First-principles data

formula & symmetry & case & theory & remark & result & experiment \\
\hline
W3MoS2Se6 & P3m1 & - & PBE+D3(BJ) & - & lattice constant a 3.244 Å; lattice constant c 25.19 Å; density 8.575 g/cm³; mean distance to the nearest neighbour 2.491 Å; shortest distance from Mo to its first shell of neighbours 2.518 Å; longest distance from Mo to its first shell of neighbours 2.520 Å & - \\
Hg7S5Se2 & R3m & - & DFT (PBEsol) & - & energy of formation -0.18 eV per atom & - \\
nickel hexathiohypodiphosphate & No. 12 & (001) biaxial strain, ε = +3% & PBE0 & - & calculated smallest direct gap 3.647 eV; largest spin moment on one atom 1.499 μB & unstrained NiPS3 (monoclinic layered honeycomb, C2/m): ordered moment 1.05 μB (for Ni, quoted from earlier experiment); unstrained NiPS3 (monoclinic, C2/m): optical gap 1.6 eV \\
Zn2STe & No. 115 & (001) biaxial strain, ε = -3% & GLLB-SC & - & calculated band gap 1.59 eV & unstrained ZnS0.5Te0.5 (alloy): band gap 2.36 eV \\
Sn2PbSi5 & No. 35 & - & TPSS & - & density of states within about 0.2 eV of the Fermi level 0.071 states/eV per atom & - \\
Ni3Co3Al2 & P-6m2 & - & SevenNet-l3i5 (machine-learned potential) & - & energy of formation -0.30 eV per atom & - \\
BaSr2Ti3O9 & No. 123 & - & r2SCAN+rVV10 & doubtful: it includes the strain energy of another functional's geometry & energy of formation -3.56 eV per atom & - \\
Hf2NbTiO8 & No. 115 & - & DFT (PBEsol) & - & net moment 0.04 μB per atom & - \\
CdSnO2 & No. 99 & at p = 2 GPa & CHGNet 0.3.0+D3(BJ) (machine-learned potential) & doubtful: it relaxed to a cell whose proportions differ from the given one's by over 8% & lowest optical phonon at the zone centre (negative if imaginary) 94.65 cm⁻¹ & - \\
NbTaSi2 & No. 65 & - & r2SCAN meta-GGA & - & mean Fermi velocity 7.764 10⁵ m/s & - \\
K2Hg2BiSb & No. 187 & at p = 2 GPa & MACE-MPA-0+D3(BJ) (machine-learned potential) & doubtful: it relaxed to a cell whose proportions differ from the given one's by over 8% & volume 30.1 Å³ per atom & - \\
Fe2PtPdNi8 & No. 10 & (001) biaxial strain, ε = +1% & DFT (PBE) & - & longest distance from Ni to its first shell of neighbours 2.708 Å; strain normal to the (001) plane -0.793 % & - \\
CdI2-type magnesium diiodide & No. 164 & [1-100]–[11-20] shear strain: +2.25% & PBE+D3(BJ) & - & static permittivity 7.5 & - \\
ZrWTi2O8 & Pmmm & - & DFT (PBEsol) & - & energy of formation -2.82 eV per atom & - \\
AlB2-type scandium diboride & - & at p = 3 GPa & AM05 & - & density of states within about 0.2 eV of the Fermi level 0.311 states/eV per atom; mean Fermi velocity 6.070 10⁵ m/s & - \\
Si2GeSn & P-4m2 & -0.5% biaxial strain in the (110) plane & GFN1-xTB (tight binding) & - & lowest optical phonon at the zone centre (negative if imaginary) 34.66 cm⁻¹ & - \\
CrVO3 & No. 161 & (0001) biaxial strain, ε = -0.5% & DFT (PBEsol) & - & lattice constant a 4.794 Å; lattice constant c 14.01 Å; density 5.393 g/cm³; mean distance to the nearest neighbour 1.934 Å; shortest distance from V to its first shell of neighbours 1.932 Å; longest distance from V to its first shell of neighbours 2.004 Å & - \\
BaMnSb2 & No. 139 & - & DFT (PBE) & not the ground state & density of states within about 0.2 eV of the Fermi level 0.815 states/eV per atom; spin polarisation near the Fermi level -17.11 %; largest spin moment on one atom 3.761 μB & ordered moment 3.95 μB (for Mn, at 4 K, by neutron diffraction, on a single crystal) \\
TaMoCo6 & No. 123 & - & SevenNet-0 (machine-learned potential) & without LO-TO splitting & top optical phonon 220 cm⁻¹ & - \\
MgGd4Pt & No. 216 & - & PBE+U & - & volume 28.9 Å³ per atom & - \\
w-boron nitride & - & under uniaxial strain of +2% in the [0001] direction & DFT (PBEsol) & - & energy relative to the unstrained cell 7.114 meV/atom; uniaxial stress, positive in tension 19.45 GPa & - \\
MnNbF7 & No. 11 & - & PBE+U & - & largest spin moment on one atom 4.690 μB & - \\
ScInGa2O6 & No. 8 & - & DFT-LDA & - & mean electron mass 0.25 electron masses & - \\
Cu2TeSe & No. 187 & - & DFT (PBEsol) & - & volume 18.0 Å³ per atom & - \\